Calculated properties

BiNbLi$_{2}$O$_{6}$ [R3, rhombohedral] / PET-OMAD-S+D3(BJ) (machine-learned potential) / lowest optical phonon at the zone centre (negative if imaginary) 132.3 cm⁻¹
TaNb5N6 [Pmm2], -0.5% biaxial strain in the (100) plane / DFT (PBEsol) / longest distance from Ta to its first shell of neighbours 2.206 Å / strain normal to the (100) plane 0.294 %
BaGe [Cmcm] / PET-OMat-S (machine-learned potential) / volume 34.1 Å³/atom [experiment: volume = 32.45 Å³/atom (diffraction)]
Ga$_{2}$AsI [P3m1, trigonal] / r2SCAN meta-GGA (remark: doubtful: the gap is so narrow that the bands may be crossed or inverted) / theoretical smallest direct gap 0.302 eV
NbTiO$_{4}$ [R-3m, rhombohedral] / revPBE / theoretical band gap 0.00 eV
Al$_{2}$Ga$_{2}$N$_{2}$AsP [P2, monoclinic], +1.5% equibiaxial strain in (001), other strain components zero / DFT (PBE) / theoretical band gap 0.00 eV
Cd2ZnTe3 [Imm2], -3% biaxial strain in the (010) plane, other dimensions held / DFT (PBEsol) / hole mass (harmonic mean over directions) 0.175 m_e / mean in-plane stress, positive in tension -3.443 GPa
spinel tricobalt tetrasulfide, +1.5% equibiaxial strain in (110), other strain components zero / DFT (PBEsol) / density of states within about 0.4 eV of the Fermi level 0.714 states/eV per atom
SnSSe [P6$_{3}$mc, hexagonal], (0001) in-plane biaxial strain of -0.75% / PBE0@PBE / theoretical smallest direct gap 2.298 eV
Y5Al2N7 [R-3m] / PET-MAD-S 1.6 (machine-learned potential) / volume 12.8 Å³/atom
AlB$_{3}$N$_{4}$ [Pmm2, orthorhombic] / PBEsol+D3(BJ) / theoretical smallest direct gap 2.817 eV
H$_{4}$MnO$_{2}$BrCl [Cm, monoclinic], ε_[010] = +1%, uniaxial / r2SCAN meta-GGA / magnetic moment 0.56 μB/atom
Ni$_{7}$IrSi$_{4}$ [P-3m1, trigonal] / DFT (PBE) / volume 11.4 Å³/atom
4H-germanium, (10-10) in-plane biaxial strain of +3% / GFN1-xTB (tight binding) (remark: without LO-TO splitting) / highest zone-center phonon 223 cm-1 [experiment: unstrained Ge (diamond, Fd-3m): highest zone-centre phonon = 300.7 cm⁻¹ (single crystal, 298 K, Raman scattering)]
AlScCdTe$_{4}$ [I-4, tetragonal] / SevenNet-l3i5 (machine-learned potential) / bulk modulus 22 GPa
TaTiGe$_{2}$Si$_{2}$ [F222, orthorhombic], ε_[100] = -0.75%, uniaxial / r2SCAN meta-GGA / lattice constant a 4.869 Å / lattice constant b 8.518 Å / lattice constant c 8.683 Å / density 7.936 g/cm³ / mean distance to the nearest neighbour 2.570 Å / shortest distance from Si to its first shell of neighbours 2.549 Å